First-principles data

crystal  space group  case  observed  theory  remark  result
IrB2  P63/mmc  -  -  PBEsol  -  product of resistivity and electron mean free path along the c direction 5.324 10⁻¹⁶ Ω m²
B2CSe  I-42d  -  -  GW (G0W0@HSE06)  -  calculated smallest valence-to-conduction band gap at the same k-point 1.871 eV
ordered MgGe0.5Si0.5  Amm2  -  -  PBEsol  -  bulk modulus 61 GPa
Na2LiSe3  Cm  -  -  r²SCAN  -  V/N 26 Å^3/atom
LiAg2Si  Fm-3m  -  -  r²SCAN  -  calculated density 6.874 g/cm^3; mean nearest-neighbour distance 2.699 Å; a-axis lattice constant 6.234 Å; avg. NN distance at the Ag site (8 neighbors) 2.699 Å
RbCdInBr6  P312  -  -  r²SCAN+D3(BJ)-ATM  -  static dielectric constant ε_0 7
β-Sn  I41/amd  -  volume 27.06 Å³/atom (298 K, diffraction)  HSE06  -  V/N 27 Å^3/atom
Li2MgZnN2  R3m  -  -  r²SCAN+D4  without LO-TO splitting  highest phonon wavenumber at q = 0 (without LO–TO splitting) 573 cm-1
InScAl3N5  R3m  uniaxial strain ε = -2.4% along [0001]  -  MACE-MPA-0 (machine-learned potential)  -  energy relative to the unstrained structure 6.129 meV/atom; axial stress under uniaxial loading (tensile positive) -6.429 GPa
BaSrIn4O8  Pm  -  -  r²SCAN  -  harmonic mean of the directional hole effective masses 1.487 m_0; highest zone-center phonon frequency of the computed cell 568.0 cm-1; alloy formation enthalpy from the P21/m parent compounds BaIn2O4 and SrIn2O4 6.649 meV/atom
CaF2-type NiSi2  -  uniaxial strain ε = +2% along [110]  -  optB88-vdW  -  density of states within about 0.2 eV of the Fermi energy 0.311 states/eV per atom; average band velocity magnitude at E_F 6.969 10⁵ m/s; energy relative to the unstrained structure 1.772 meV/atom; axial stress under uniaxial loading (tensile positive) 2.178 GPa
ordered Sn0.5Si2.5Pb  Cm  -  -  r²SCAN  -  enthalpy of formation 0.3 eV atom⁻¹
ordered GeAs0.25P0.75  I4mm  pressurized to 3 GPa  -  r²SCAN  -  V/N 18 Å^3/atom
WCu  P4/mmm  on the lattice of WIr  -  HSE06  -  calculated band gap 0.0 eV
Mg6Pd2Ga  P-3m1  -  -  PBEsol  -  bulk modulus 63 GPa
SrCaSeTe  R3m  -  -  PBEsol  -  calculated smallest valence-to-conduction band gap at the same k-point 2.273 eV
ordered Sn0.5Si0.5O2  P2/c  -  -  TASK  -  average electron effective mass 0.35 m_0
In2Al2N3As  Cmm2  pressurized to 3 GPa  -  PBEsol  without LO-TO splitting  highest phonon wavenumber at q = 0 (without LO–TO splitting) 626 cm-1
TiS2  P42/mnm  -  TiS2 (C2/m): volume 39.12 Å³/atom (diffraction)  CHGNet 0.3.0 (machine-learned potential)  -  V/N 19 Å^3/atom
CdHg2Zn2S5  Imm2  -  -  Stillinger-Weber (force field)  -  min. optical phonon freq. at Γ (imag. as negative) 44.43 cm-1
Pd4Mo  R-3m  -  -  LAK  -  V/N 16 Å^3/atom
Ca2AuO2Br  R-3m  -  -  PBEsol  -  calculated band gap 2.8 eV
AlPO4  Cmmm  -  AlPO4 (phase not stated): formation enthalpy -1733.8 kJ/mol (single crystal, 298 K)  LAK  -  enthalpy of formation -2.6 eV atom⁻¹
MoNiCuAl  F-43m  -  -  LDA  doubtful  V/N 12 Å^3/atom
In3Ga2B2P7  R3m  -  -  r²SCAN+SOC  -  enthalpy of formation -0.1 eV atom⁻¹
MgIn2SeS2Te  P1  -  -  SOGGA11-X  -  calculated smallest valence-to-conduction band gap at the same k-point 3.831 eV
AgNiIn3  P3m1  -  -  PBEsol  without LO-TO splitting  highest phonon wavenumber at q = 0 (without LO–TO splitting) 206 cm-1
AgCuHgPbSe4  I-4  -  -  PET-OMAD-S (machine-learned potential)  -  Voigt–Reuss–Hill shear modulus 13.62 GPa; Hill Young's modulus E_H 37.59 GPa; stiffness matrix element C11 64.65 GPa; stiffness matrix element C12 48.00 GPa; stiffness matrix element C13 47.42 GPa; stiffness matrix element C33 56.44 GPa
LuScAs2O8  I-4m2  under +1.5% shear between [001] and [100]  -  PBEsol  -  min. optical phonon freq. at Γ (imag. as negative) 83.69 cm-1; one-third of the trace of the high-frequency dielectric tensor 3.973; polarization-averaged long-wavelength refractive index 1.993
ZrTiTe4  P2/m  -3% uniaxial strain along [001]  -  LDA  -  min. optical phonon freq. at Γ (imag. as negative) 86.19 cm-1
Sc2YN3  P-3m1  -  -  r²SCAN  -  stiffness matrix element C33 408.5 GPa; stiffness matrix element C44 145.4 GPa; ν_VRH 0.198; polycrystalline longitudinal sound velocity 8.946 km s⁻¹; transverse elastic wave velocity in the polycrystal 5.492 km s⁻¹; Debye temperature Θ_D from the average sound velocity 777.2 K
Nb6CN5  P-3m1  -  -  PBEsol  without LO-TO splitting  highest phonon wavenumber at q = 0 (without LO–TO splitting) 668 cm-1